Relaxed structures from a DFT study of Rh on In's site in InN (P63mc)

They can include metastable forms and reference structures, such as a clean host or a free molecule. Learned potentials proposed many of the starting structures, and made any amorphous part.

A periodic cell (In35N36Rh, charge +2), relaxed in HSE06:
72
Lattice="10.6423 0 0 5.3212 9.2165 0 0 0 11.4437" pbc="T T T"
In 3.559 2.089 0.001
In 7.084 2.087 0
In 12.456 5.112 -0.001
In 10.643 8.194 0
In 14.215 8.163 -0.001
N 10.641 2.045 1.902
N 3.552 2.053 2.146
N 7.087 2.055 2.146
N 8.86 5.121 2.143
N 12.424 5.118 2.144
N 7.093 8.183 2.144
N 14.192 8.182 2.145
N 5.32 5.119 2.152
N 10.642 8.19 2.159
In 1.797 1.008 2.798
In 8.838 1.007 2.803
In 10.64 4.123 2.8
In 5.319 1.018 2.857
In 3.552 4.098 2.863
In 7.087 4.099 2.863
In 5.321 7.161 2.862
In 8.871 7.169 2.856
In 12.411 7.167 2.856
N 1.768 1.031 4.96
N 5.324 1.029 5.022
N 8.879 1.03 4.963
N 3.549 4.098 5.025
N 7.102 4.098 5.026
N 10.645 4.089 4.963
N 5.327 7.174 5.024
N 8.871 7.17 5.022
N 12.422 7.169 5.022
In 3.544 2.049 5.695
In 7.104 2.049 5.698
In 10.645 2.05 5.664
In 5.325 5.123 5.704
In 8.878 5.12 5.699
In 12.415 5.118 5.697
In 7.098 8.202 5.697
In 10.647 8.196 5.706
In 14.194 8.2 5.696
N 10.637 2.042 7.831
N 3.529 2.036 7.885
N 7.105 2.036 7.889
N 5.319 5.116 7.873
N 8.881 5.109 7.891
N 12.398 5.108 7.887
N 7.093 8.206 7.888
N 10.64 8.189 7.877
N 14.187 8.203 7.885
In 1.747 1.036 8.534
In 5.317 1.018 8.549
In 8.887 1.032 8.531
In 3.547 4.095 8.547
In 7.09 4.095 8.549
In 10.641 4.063 8.534
In 5.319 7.162 8.548
In 12.409 7.166 8.549
In 8.87 7.168 8.552
N 5.322 1.03 10.736
N 3.554 4.1 10.72
N 7.098 4.1 10.722
N 5.325 7.17 10.722
N 8.872 7.171 10.733
N 12.42 7.166 10.735
N 1.595 1.14 10.805
N 9.042 1.125 10.804
N 10.651 3.885 10.799
Rh 10.635 2.046 11.4
In 5.326 5.123 11.43
In 8.837 5.118 11.441
In 7.075 8.166 11.442

A periodic cell (In35N36Rh, charge +1, net moment 1 μB), relaxed in HSE06 with forces of up to 0.26 eV/Å left:
72
Lattice="10.6423 0 0 5.3212 9.2165 0 0 0 11.4437" pbc="T T T"
In 8.845 5.129 0.014
In 12.433 5.116 0.01
In 10.653 8.195 0.001
N 10.641 2.096 1.939
N 3.55 2.051 2.148
N 7.095 2.057 2.154
N 5.316 5.115 2.164
N 8.849 5.139 2.168
N 12.426 5.135 2.164
N 7.09 8.187 2.15
N 10.647 8.197 2.167
N 14.2 8.197 2.154
In 1.773 1.023 2.789
In 8.87 1.033 2.8
In 10.634 4.132 2.808
In 5.323 1.028 2.855
In 3.545 4.095 2.865
In 7.089 4.101 2.87
In 5.322 7.162 2.859
In 8.869 7.183 2.862
In 12.422 7.181 2.862
N 1.769 1.033 4.962
N 5.331 1.033 5.025
N 8.889 1.036 4.973
N 3.547 4.097 5.032
N 7.104 4.099 5.037
N 10.649 4.1 4.978
N 5.327 7.169 5.024
N 8.878 7.174 5.03
N 12.428 7.174 5.031
In 3.546 2.046 5.702
In 7.113 2.049 5.71
In 10.654 2.061 5.684
In 5.325 5.121 5.715
In 8.882 5.124 5.714
In 12.416 5.122 5.715
In 7.099 8.203 5.695
In 10.652 8.2 5.714
In 14.203 8.206 5.703
N 10.657 2.048 7.849
N 3.538 2.029 7.887
N 7.119 2.032 7.898
N 5.319 5.106 7.884
N 8.885 5.107 7.899
N 12.399 5.108 7.902
N 7.097 8.187 7.874
N 10.648 8.19 7.885
N 14.196 8.2 7.888
In 1.761 1.01 8.563
In 5.327 1.018 8.566
In 8.908 1.029 8.56
In 3.543 4.084 8.566
In 7.097 4.091 8.568
In 10.64 4.067 8.593
In 5.326 7.155 8.562
In 8.876 7.166 8.566
In 12.418 7.167 8.567
N 5.343 1.034 10.749
N 3.537 4.084 10.738
N 7.099 4.099 10.739
N 5.33 7.143 10.732
N 8.886 7.17 10.739
N 12.436 7.174 10.748
N 1.645 1.036 10.783
N 9.054 1.103 10.8
N 10.614 3.971 10.844
In 3.537 2.048 11.433
In 7.128 2.073 11.442
Rh 10.666 2.063 11.403
In 5.317 5.102 11.439
In 7.089 8.159 11.434
In 14.235 8.182 11.441

A periodic cell (In35N36Rh, net moment 2 μB), relaxed in HSE06 with forces of up to 0.11 eV/Å left:
72
Lattice="10.6423 0 0 5.3212 9.2165 0 0 0 11.4437" pbc="T T T"
In 7.09 8.173 0.002
N 7.115 2.048 2.15
N 10.679 2.067 2.104
N 3.559 2.043 2.158
N 5.318 5.113 2.162
N 8.865 5.128 2.162
N 12.422 5.13 2.156
N 7.1 8.181 2.167
N 10.651 8.193 2.163
N 14.204 8.203 2.152
In 1.772 1.024 2.83
In 5.337 1.027 2.845
In 8.91 1.044 2.822
In 10.645 4.094 2.825
In 12.429 7.176 2.847
In 3.542 4.091 2.853
In 7.098 4.096 2.851
In 5.325 7.162 2.855
In 8.876 7.17 2.857
N 1.789 1.023 5.008
N 5.334 1.031 5.019
N 8.885 1.031 5.003
N 3.549 4.095 5.026
N 7.102 4.1 5.021
N 10.651 4.109 5.003
N 5.33 7.168 5.025
N 8.881 7.175 5.026
N 12.43 7.174 5.021
In 3.554 2.046 5.715
In 7.112 2.051 5.705
In 10.662 2.061 5.682
In 5.325 5.119 5.71
In 8.88 5.124 5.707
In 12.417 5.125 5.713
In 7.104 8.198 5.709
In 10.655 8.199 5.711
In 14.202 8.203 5.706
N 10.654 2.054 7.845
N 3.539 2.034 7.894
N 7.102 2.044 7.884
N 5.311 5.11 7.881
N 8.865 5.117 7.878
N 12.404 5.117 7.891
N 7.092 8.187 7.882
N 10.645 8.191 7.884
N 14.193 8.194 7.884
In 8.897 1.036 8.545
In 1.752 1.017 8.581
In 5.324 1.022 8.571
In 3.536 4.088 8.571
In 7.092 4.097 8.568
In 10.629 4.081 8.584
In 5.322 7.158 8.569
In 8.869 7.165 8.571
In 12.418 7.167 8.572
N 5.34 1.036 10.749
N 9.001 1.09 10.729
N 3.525 4.082 10.742
N 7.089 4.105 10.738
N 5.326 7.148 10.74
N 8.879 7.178 10.741
N 12.437 7.18 10.749
N 1.689 1.007 10.768
N 10.594 4.042 10.765
In 3.525 2.038 11.439
Rh 10.657 2.047 11.378
In 7.138 2.068 11.429
In 5.304 5.103 11.436
In 8.857 5.127 11.441
In 12.394 5.107 11.436
In 10.651 8.197 11.438
In 14.23 8.211 11.431

A periodic cell (In35N36Rh, charge +4), relaxed in HSE06 with forces of up to 0.74 eV/Å left:
72
Lattice="10.6423 0 0 5.3212 9.2165 0 0 0 11.4437" pbc="T T T"
In 5.32 5.1 0.017
In 12.464 5.146 0.019
In 8.806 5.185 0.021
In 14.265 8.041 0.037
In 7.021 8.094 0.033
In 10.647 8.193 0.036
In 3.755 2.197 0.111
In 6.921 2.207 0.112
Rh 10.502 2.296 0.152
N 10.647 2.083 1.986
N 3.556 2.055 2.181
N 7.082 2.063 2.187
N 5.311 5.107 2.173
N 12.428 5.146 2.158
N 8.836 5.16 2.162
N 7.072 8.206 2.157
N 10.64 8.204 2.183
N 14.204 8.209 2.152
In 1.8 1.014 2.836
In 5.317 0.998 2.93
In 8.825 1.011 2.855
In 3.534 4.125 2.916
In 7.092 4.135 2.918
In 10.627 4.251 2.873
In 5.32 7.158 2.893
In 8.859 7.204 2.884
In 12.412 7.194 2.879
N 1.771 1.04 4.981
N 8.874 1.036 4.995
N 10.639 4.144 4.996
N 5.324 7.167 5.036
N 8.867 7.192 5.04
N 12.42 7.186 5.034
N 5.323 1.042 5.072
N 3.538 4.1 5.06
N 7.105 4.106 5.062
In 10.647 2.094 5.61
In 3.538 2.056 5.727
In 7.103 2.063 5.725
In 5.32 5.122 5.725
In 12.42 5.148 5.729
In 8.863 5.155 5.735
In 7.089 8.203 5.701
In 10.645 8.199 5.735
In 14.197 8.19 5.699
N 10.632 2.124 7.762
N 3.514 2.027 7.933
N 7.122 2.03 7.933
N 5.316 5.09 7.886
N 8.868 5.143 7.925
N 12.407 5.134 7.918
N 7.073 8.206 7.888
N 10.64 8.199 7.904
N 14.202 8.191 7.889
In 1.69 1.047 8.426
In 8.94 1.03 8.385
In 3.539 4.092 8.544
In 7.095 4.097 8.547
In 10.637 4.113 8.504
In 5.321 7.133 8.541
In 5.319 1.018 8.552
In 8.858 7.204 8.568
In 12.413 7.192 8.567
N 0.746 0.782 10.553
N 9.996 0.774 10.564
N 5.341 1.027 10.749
N 3.53 4.083 10.725
N 7.111 4.098 10.725
N 5.328 7.058 10.712
N 8.853 7.226 10.751
N 12.432 7.199 10.752
N 10.629 4.005 10.866

A periodic cell (In35N36Rh, charge +3, net moment 1 μB), relaxed in DD-RSH-CAM:
72
Lattice="10.6423 0 0 5.3212 9.2165 0 0 0 11.4437" pbc="T T T"
In 3.577 2.1 0.01
In 8.813 5.133 0.002
In 12.476 5.123 0.009
In 7.078 8.137 0.001
In 10.651 8.2 0.001
N 10.649 2.053 1.843
N 7.091 2.058 2.142
N 8.858 5.125 2.139
N 12.422 5.117 2.149
N 7.095 8.181 2.137
N 14.196 8.184 2.14
N 3.548 2.053 2.151
N 5.318 5.118 2.154
N 10.646 8.194 2.159
In 1.82 0.987 2.811
In 8.799 0.984 2.827
In 10.633 4.154 2.813
In 5.317 1.016 2.861
In 3.553 4.099 2.871
In 7.085 4.104 2.866
In 5.323 7.157 2.864
In 8.879 7.173 2.857
In 12.408 7.168 2.859
N 1.768 1.028 4.962
N 5.325 1.031 5.022
N 8.877 1.029 4.969
N 3.547 4.097 5.03
N 7.101 4.099 5.027
N 10.643 4.091 4.965
N 5.327 7.173 5.023
N 8.871 7.171 5.019
N 12.424 7.17 5.021
In 3.545 2.05 5.697
In 7.099 2.054 5.702
In 10.645 2.051 5.652
In 5.323 5.122 5.706
In 8.873 5.123 5.7
In 12.415 5.12 5.699
In 7.097 8.196 5.697
In 10.648 8.197 5.705
In 14.196 8.193 5.7
N 10.632 2.038 7.821
N 3.526 2.032 7.892
N 7.102 2.036 7.897
N 5.314 5.112 7.874
N 8.877 5.11 7.893
N 12.395 5.106 7.892
N 7.093 8.2 7.89
N 10.641 8.189 7.875
N 14.186 8.198 7.893
In 1.74 1.031 8.503
In 5.315 1.013 8.549
In 8.885 1.029 8.504
In 3.543 4.092 8.543
In 7.086 4.097 8.544
In 10.635 4.058 8.504
In 5.319 7.156 8.543
In 8.875 7.17 8.546
In 12.405 7.165 8.549
N 5.324 1.032 10.736
N 3.553 4.099 10.718
N 7.098 4.105 10.717
N 5.33 7.167 10.717
N 8.881 7.175 10.728
N 12.422 7.168 10.736
N 9.076 1.148 10.843
N 1.559 1.185 10.812
N 10.671 3.833 10.8
Rh 10.639 2.049 11.412
In 7.075 2.101 11.442
In 5.326 5.124 11.434
In 14.223 8.148 11.441

A periodic cell (In35N36Rh, charge +2), relaxed in DD-RSH-CAM:
72
Lattice="10.6423 0 0 5.3212 9.2165 0 0 0 11.4437" pbc="T T T"
In 3.556 2.09 0.001
In 7.088 2.088 0
In 12.455 5.109 -0.001
In 10.643 8.194 0
In 14.218 8.166 -0.001
N 10.641 2.045 1.899
N 3.552 2.053 2.147
N 7.086 2.055 2.146
N 8.859 5.121 2.144
N 12.424 5.118 2.145
N 7.092 8.182 2.144
N 14.192 8.181 2.146
N 5.32 5.119 2.153
N 10.642 8.19 2.16
In 1.796 1.008 2.794
In 8.838 1.007 2.799
In 10.639 4.123 2.797
In 5.319 1.019 2.857
In 3.552 4.098 2.863
In 7.087 4.099 2.863
In 5.321 7.161 2.861
In 8.871 7.169 2.855
In 12.411 7.167 2.855
N 1.768 1.031 4.958
N 5.324 1.029 5.023
N 8.88 1.031 4.962
N 3.549 4.098 5.026
N 7.103 4.098 5.027
N 10.645 4.09 4.961
N 5.327 7.175 5.024
N 8.871 7.171 5.022
N 12.422 7.17 5.022
In 3.543 2.049 5.695
In 7.104 2.049 5.698
In 10.645 2.05 5.663
In 5.325 5.124 5.704
In 8.878 5.12 5.699
In 12.414 5.118 5.697
In 7.098 8.202 5.696
In 10.647 8.196 5.706
In 14.195 8.2 5.695
N 10.637 2.042 7.828
N 3.529 2.036 7.886
N 7.105 2.035 7.889
N 5.319 5.116 7.873
N 8.882 5.109 7.891
N 12.398 5.108 7.887
N 7.093 8.206 7.888
N 10.64 8.189 7.879
N 14.186 8.203 7.886
In 1.745 1.037 8.535
In 5.316 1.018 8.549
In 8.889 1.033 8.533
In 3.547 4.094 8.548
In 7.09 4.095 8.549
In 10.64 4.06 8.535
In 5.319 7.162 8.548
In 12.409 7.166 8.55
In 8.87 7.168 8.553
N 5.322 1.03 10.737
N 3.555 4.101 10.72
N 7.098 4.1 10.722
N 5.325 7.169 10.722
N 8.871 7.17 10.734
N 12.421 7.166 10.736
N 1.59 1.143 10.806
N 9.048 1.129 10.806
N 10.65 3.879 10.801
Rh 10.636 2.046 11.404
In 5.326 5.123 11.43
In 8.838 5.115 11.441
In 7.074 8.168 11.441

A periodic cell (In35N36Rh, charge +1, net moment 1 μB), relaxed in DD-RSH-CAM with forces of up to 0.28 eV/Å left:
72
Lattice="10.6423 0 0 5.3212 9.2165 0 0 0 11.4437" pbc="T T T"
In 7.129 2.075 -0.001
In 8.844 5.128 0.013
In 12.43 5.113 0.009
In 10.654 8.195 0.001
N 10.64 2.092 1.936
N 3.55 2.05 2.148
N 7.094 2.058 2.155
N 5.316 5.115 2.164
N 8.848 5.139 2.168
N 12.425 5.134 2.163
N 7.09 8.185 2.151
N 10.647 8.197 2.167
N 14.199 8.197 2.154
In 1.774 1.022 2.786
In 8.869 1.033 2.799
In 10.634 4.13 2.804
In 5.323 1.027 2.854
In 3.544 4.094 2.864
In 7.089 4.101 2.869
In 5.322 7.162 2.859
In 8.87 7.182 2.862
In 12.422 7.18 2.861
N 1.77 1.033 4.96
N 5.332 1.033 5.026
N 8.889 1.036 4.973
N 3.548 4.098 5.032
N 7.104 4.099 5.038
N 10.649 4.099 4.975
N 5.327 7.17 5.025
N 8.878 7.174 5.03
N 12.428 7.174 5.032
In 3.546 2.046 5.702
In 7.113 2.049 5.71
In 10.654 2.061 5.683
In 5.324 5.121 5.715
In 8.883 5.123 5.713
In 12.415 5.122 5.714
In 7.1 8.203 5.695
In 10.652 8.2 5.715
In 14.203 8.206 5.704
N 10.658 2.048 7.848
N 3.537 2.028 7.887
N 7.12 2.032 7.899
N 5.318 5.106 7.885
N 8.884 5.107 7.898
N 12.398 5.108 7.902
N 7.098 8.187 7.874
N 10.649 8.19 7.886
N 14.196 8.201 7.89
In 1.761 1.01 8.566
In 5.327 1.019 8.566
In 8.911 1.031 8.562
In 3.542 4.084 8.566
In 7.096 4.092 8.568
In 10.639 4.066 8.594
In 5.326 7.156 8.562
In 8.876 7.165 8.566
In 12.419 7.167 8.568
N 5.345 1.034 10.749
N 3.537 4.084 10.738
N 7.097 4.101 10.738
N 5.33 7.144 10.733
N 8.887 7.17 10.739
N 12.438 7.175 10.749
N 1.645 1.035 10.786
N 9.057 1.11 10.804
N 10.61 3.969 10.844
In 3.537 2.047 11.432
Rh 10.668 2.064 11.405
In 5.315 5.103 11.439
In 7.09 8.16 11.434
In 14.237 8.186 11.441

A periodic cell (In35N36Rh, net moment 2 μB), relaxed in DD-RSH-CAM with forces of up to 0.14 eV/Å left:
72
Lattice="10.6423 0 0 5.3212 9.2165 0 0 0 11.4437" pbc="T T T"
N 10.664 2.062 2.113
N 3.554 2.042 2.157
N 7.111 2.047 2.153
N 5.317 5.112 2.163
N 8.864 5.128 2.162
N 12.42 5.128 2.155
N 7.098 8.182 2.166
N 10.649 8.193 2.163
N 14.201 8.2 2.156
In 1.764 1.026 2.828
In 5.332 1.027 2.844
In 8.903 1.04 2.83
In 10.642 4.09 2.824
In 12.426 7.173 2.847
In 3.541 4.091 2.851
In 7.098 4.096 2.851
In 5.324 7.162 2.855
In 8.874 7.17 2.855
N 1.788 1.024 5.008
N 5.334 1.032 5.02
N 8.883 1.03 5.011
N 3.55 4.095 5.024
N 7.103 4.099 5.023
N 10.651 4.109 5.003
N 5.33 7.168 5.026
N 8.881 7.175 5.025
N 12.43 7.175 5.022
In 3.553 2.046 5.712
In 7.11 2.051 5.708
In 10.66 2.061 5.682
In 5.325 5.119 5.709
In 8.88 5.124 5.705
In 12.418 5.125 5.711
In 7.104 8.198 5.707
In 10.654 8.199 5.71
In 14.202 8.202 5.708
N 10.655 2.055 7.846
N 3.542 2.035 7.893
N 7.105 2.042 7.889
N 5.313 5.109 7.881
N 8.866 5.118 7.878
N 12.407 5.119 7.889
N 7.093 8.185 7.88
N 10.646 8.191 7.884
N 14.195 8.195 7.887
In 8.901 1.037 8.548
In 1.755 1.017 8.575
In 5.326 1.022 8.571
In 3.537 4.088 8.569
In 7.094 4.097 8.568
In 10.632 4.085 8.582
In 5.323 7.157 8.569
In 8.869 7.165 8.569
In 12.419 7.168 8.572
N 5.341 1.037 10.75
N 9.005 1.086 10.739
N 3.528 4.084 10.742
N 7.093 4.105 10.739
N 5.329 7.146 10.741
N 8.88 7.18 10.741
N 12.439 7.183 10.75
N 1.69 1.008 10.758
N 10.6 4.047 10.759
In 3.524 2.039 11.436
Rh 10.652 2.043 11.378
In 7.137 2.069 11.433
In 5.308 5.102 11.436
In 8.864 5.128 11.438
In 12.396 5.109 11.433
In 7.091 8.177 11.443
In 10.652 8.197 11.438
In 14.232 8.206 11.435

A periodic cell (In35N36Rh, charge +4), relaxed in DD-RSH-CAM with forces of up to 0.21 eV/Å left:
72
Lattice="10.6423 0 0 5.3212 9.2165 0 0 0 11.4437" pbc="T T T"
In 5.311 5.091 0.013
In 8.81 5.167 0.02
In 12.448 5.157 0.01
In 7.036 8.068 0.044
In 10.639 8.193 0.035
In 3.706 2.195 0.112
In 6.879 2.204 0.111
In 14.268 8.027 0.057
Rh 10.482 2.32 0.168
N 10.653 2.068 2.007
N 3.548 2.057 2.189
N 7.077 2.059 2.186
N 5.31 5.106 2.171
N 8.836 5.151 2.164
N 12.426 5.154 2.154
N 7.077 8.196 2.168
N 10.637 8.203 2.183
N 14.206 8.209 2.167
In 1.791 1.01 2.842
In 5.311 0.998 2.927
In 8.832 1.02 2.851
In 3.53 4.13 2.911
In 7.089 4.132 2.914
In 10.631 4.238 2.865
In 5.324 7.152 2.897
In 8.862 7.193 2.885
In 12.409 7.195 2.881
N 1.773 1.034 4.99
N 8.874 1.04 4.999
N 10.644 4.145 4.995
N 5.326 7.166 5.042
N 8.87 7.188 5.042
N 12.421 7.192 5.038
N 5.321 1.041 5.071
N 3.538 4.105 5.057
N 7.102 4.104 5.061
In 10.65 2.096 5.607
In 3.537 2.06 5.718
In 7.099 2.061 5.719
In 5.319 5.12 5.726
In 8.865 5.148 5.729
In 12.421 5.152 5.726
In 7.093 8.198 5.702
In 10.643 8.199 5.736
In 14.2 8.195 5.695
N 10.635 2.132 7.764
N 3.518 2.038 7.921
N 7.113 2.031 7.934
N 5.315 5.092 7.887
N 8.864 5.138 7.918
N 12.409 5.145 7.915
N 7.077 8.199 7.891
N 10.638 8.2 7.905
N 14.205 8.196 7.893
In 1.701 1.048 8.399
In 8.938 1.041 8.354
In 3.536 4.098 8.545
In 7.094 4.098 8.548
In 10.64 4.125 8.505
In 5.323 7.133 8.543
In 5.309 1.019 8.552
In 8.862 7.194 8.569
In 12.414 7.201 8.568
N 0.781 0.76 10.542
N 10.119 0.794 10.587
N 5.3 1.024 10.746
N 3.518 4.089 10.723
N 7.104 4.094 10.723
N 5.327 7.057 10.714
N 8.859 7.208 10.749
N 12.436 7.22 10.751
N 10.633 4.033 10.857
